First-principles data

- Ba4CuAuO4Cl2 in C2/m: HSE06 calculated band gap 3.54 eV
- Li2YLuS4 in I-4m2: LDA (VWN) calculated band gap 1.80 eV
- SrPtCuZn in R3m: vdW-DF3-opt2 calculated band gap 0.00 eV
- Pb3Sn2S4Se in R3m: r2SCAN (remark: doubtful: the cell's symmetry or starting geometry may have kept it from a lower structure) calculated band gap 0.20 eV
- ZrPtS3Te in P3m1, -1% biaxial strain in the (0001) plane: SG4 (remark: doubtful: the gap is so narrow that the bands may be crossed or inverted) calculated band gap 0.07 eV
- AgHg2BSe4 in I-4, +1.6% biaxial (001) strain at constant perpendicular cell length: HSE06 calculated band gap 0.56 eV
- CdMgS2 in Pmn21, uniaxial [001] strain of -1.2%: r²SCANh calculated band gap 3.11 eV
- Zr2PtS6 in P-3m1, uniaxial [1-100] strain of +1%: HSE06+D3 calculated band gap 1.32 eV
- MgCdZnS3 in P3m1: HSE06 calculated band gap 2.70 eV
- TaPt2S3Te3 in Cm: r²SCAN+D3(BJ)+SOC calculated band gap 0.00 eV
- Ti4SeS in P-6m2, fixed Hf4SeS cell: HSE03 calculated band gap 0.00 eV
- ScAl3N4 in R3m, +1.5% equibiaxial strain in (0001): HSE06 calculated band gap 4.20 eV
- Ag2AlBS4 in I-4, +1.5% biaxial (001) strain at constant perpendicular cell length: LAK calculated band gap 2.82 eV
- W2MoRu in Fm-3m, fixed Nb2MoRu cell: HSE06 calculated band gap 0.00 eV
- Mg2NF in I41/amd, +2% biaxial strain in the (110) plane: HSE06@PBE calculated band gap 3.33 eV
- BeCdZn2S4 in Amm2: vdW-DF2 calculated band gap 1.58 eV
- Ra4SbP3H4 in R3m: DD-PBE0 calculated band gap 1.64 eV
- GaAl2N3 in Imm2, pressurized to 10 GPa: TASK calculated band gap 4.60 eV; vs measured: GaAl2N3 (alloy, P63mc): band gap 4.87 eV (film, optical transmittance and reflectance)
- MoNi4 in I4/m: LDA (VWN) calculated band gap 0.00 eV; vs measured: band gap 0 eV (metallic, no gap)
- BSe in P-3m1: rVV10 calculated band gap 1.75 eV
- BaZnSi3 in I4mm: PBEsol calculated band gap 0.00 eV
- Cs2K2OAt2 in I4/mmm, fixed Cs2Rb2OAt2 cell: PBE0 calculated band gap 2.87 eV
- KSc2NbO6 in R3, fixed KLu2NbO6 cell: DD-RSH-CAM calculated band gap 6.48 eV
- RbKPdBr4 in Pmmm, +1.12% shear strain between [001] and [100]: HSE06 calculated band gap 2.64 eV